Calculated properties

r²SCAN gives a neutral W vacancy in Nb2WMo3 in Cmmm (36-atom cell) a mean density of states in a window of roughly ±0.4 eV centred on EF of 0.632 states/eV per atom.

vdW-DF3-opt1 predicts that the (010) surface of triclinic Au2GeBi2 in #2 (d_slab = 6.0 Å) (remark: doubtful: it includes the strain energy of another functional's geometry) has a surface energy of 0.54 J m-2.

LDA gives a Se_Te center in cubic BeCd3Te4 in #215 (1 in every 16 substituted) a calculated widest DOS gap near the Fermi level EF of 0.938 eV and a calculated occupied-unoccupied gap of 0.938 eV.

r²SCAN predicts that hexagonal Sc10Ge3Te3 in #189 has a unit-cell parameter a of 8.217 Å and a lattice parameter c of 5.829 Å.

r2SCAN+rVV10 predicts that TiPd3 in I4/mmm has a volume per atom of 14.7 Å3/atom. Measurements on TiPd3 (Pm-3m) find a volume of 13.94 Å³/atom (diffraction).

MACE-MPA-0 (machine-learned potential) gives triclinic TaNb3Mo in #2 a volume per atom of 17.7 Å3/atom.

r²SCAN predicts that a Se_O center in A-site-ordered perovskite CaMn3V4O12 (1 in every 24 substituted) has a mean dopant-site bond length (CN = 3) of 2.296 Å and a ΔV/V (per-atom volumes) of 4.706 %.

r²SCAN predicts that trigonal Ta2Ti3Ru7 in #156 has a volume per atom of 15.4 Å3/atom.

GAM gives orthorhombic Ag3Zn6GaB2O12 in #23 (remark: doubtful: it includes the strain energy of another functional's geometry) a heat of formation of -1.20 eV per atom.

r2SCAN+D3(BJ)+SOC predicts that rhombohedral RaGa2Br6 in #146 (remark: doubtful) has a directional harmonic mean hole mass ⟨1/mh*⟩⁻¹ of 2.377 m₀.

MACE-MPA-0 (machine-learned potential) predicts that a S_Se[0] center in monoclinic Ta2ReS5Se in #8 (36-site supercell, all Δμ = 0 relative to the elemental phases) (remark: doubtful: it includes the strain energy of another functional's geometry) has an energy of formation of -0.41 eV.

rVV10+SOC gives tetragonal MnGaGe in #139 a mean density of states in a window of roughly ±0.2 eV centred on EF of 0.543 states/eV per atom, a largest local spin magnetic moment μ_spin of 1.664 μ_B and a max. abs. orbital moment on a single atom of 0.021 μ_B. Measurements on MnGaGe (Cu2Sb type, P4/nmm) find an ordered moment of 1.66 μB (for Mn, M(I) site).

HSE06 predicts that orthorhombic Li12BiSb3 in #44 has a calculated bandgap of 0.85 eV.

HSE06 predicts that the (010) surface of monoclinic MgMnBi2S4Cl2 in #12 (d_slab = 7.7 Å) (remark: not the ground state) has a calculated bandgap of 2.67 eV.

LDA predicts that the (110) surface of cubic RuRhAlSi in #216 (d_slab = 6.2 Å) has a calculated bandgap of 0.00 eV.

optB86b-vdW+U gives a Ba_K center (12-fold site) in glaserite-type K3ScV2O8 (doped with 11.1% barium) a total spin magnetic moment of the cell of 0.999 μ_B and a largest local spin magnetic moment μ_spin of 0.164 μ_B.

LDA gives MgSc3N in P1 a mean density of states in a window of roughly ±0.4 eV centred on EF of 0.991 states/eV per atom.

r²SCAN gives Ti substituting for Ni in L12 Ni3Sn in Pm-3m (1 in 24) a mean density of states in a window of roughly ±0.4 eV centred on EF of 0.635 states/eV per atom.

HSE12s gives tetragonal Ba2Sr2Cu in #123 a mean density of states in a window of roughly ±0.4 eV centred on EF of 0.983 states/eV per atom.

GAM predicts that the (110) surface of tetragonal Mn3Au4 in #139 (d_slab = 9.3 Å) (remark: not the ground state) has a net magnetic moment μ of 1.84 Bohr magnetons per atom.

HSE06 gives trigonal Mn2SnF6 in #162 a volume per atom of 15.3 Å3/atom.

GGA-PBEsol gives the (101) surface of tetragonal BaPbCl4 in #123 (d_slab = 12.2 Å) a surface energy of 0.18 J m-2.

GGA-PBEsol predicts that the (010) surface of orthorhombic HfPdSi2 in #26 (d_slab = 7.0 Å) has an electron work function of 3.40 eV.

HSE06 predicts that P substituting for As (site 2 of 3) in Ca2TiNi3As4 in C222 (1 in 12) has a mean density of states in a window of roughly ±0.4 eV centred on EF of 0.324 states/eV per atom.

LDA gives BaNi2Al9 in P6/mmm a mean density of states in a window of roughly ±0.4 eV centred on EF of 0.348 states/eV per atom.

PET-MAD-S 1.6 (machine-learned potential) predicts that rhombohedral InGa4As2Sb3 in #160 (remark: without LO-TO splitting) has a highest optical phonon frequency at Γ of 260 cm⁻¹.

GGA-PBEsol gives Rb substituting for Ba in Ba2MgPd4In3 in C222 (1 in 6) a mean density of states in a window of roughly ±0.4 eV centred on EF of 0.512 states/eV per atom.

LDA+SOC gives the (11-20) surface of trigonal CaAg2S2 in #164 (d_slab = 4.1 Å) a surface energy of 0.73 J m-2.

vdW-DF2 gives the (110) surface of tetragonal Ti2WCu in #123 (d_slab = 6.7 Å) a mean density of states in a window of roughly ±0.2 eV centred on EF of 1.168 states/eV per atom.

HISS gives the (001) surface of orthorhombic CuPtSb in #64 (d_slab = 6.4 Å) (remark: doubtful) an electron work function of 4.78 eV.

MACE-MPA-0 (machine-learned potential) predicts that an In_Mg center in tetragonal SrMg2PtGe in #107 (1 in every 10 substituted) has a substitutional energy of -0.04 eV.

LDA predicts that cubic MgCu4Bi in #216 (remark: doubtful) has a mean density of states in a window of roughly ±0.4 eV centred on EF of 0.338 states/eV per atom.